{"formula": "2H-tungsten disulphide", "sg": "P63/mmc", "case": "2D form, 2 ML", "xc": "HSE06@PBE", "calculated band gap [eV]": 2.0, "expt.": "WS2 (P63/mmc): band gap = 2.63 eV (monolayer, 300 K, localized electric force microscopy)"}
{"formula": "(010) monoclinic gallium sesquisulfide surface", "sg": "Cc", "case": "6.6 Å thick layer", "xc": "PBE", "electron affinity [eV]": 4.1}
{"formula": "orthorhombic Mn2S3Zn", "sg": "Immm", "xc": "PBEsol", "remark": "not the ground state", "energy of formation [eV/atom]": -0.5}
{"formula": "rhombohedral GaInSSe", "sg": "R3m", "xc": "r²SCAN", "hole mass (harmonic mean over directions) [m_e]": 0.329}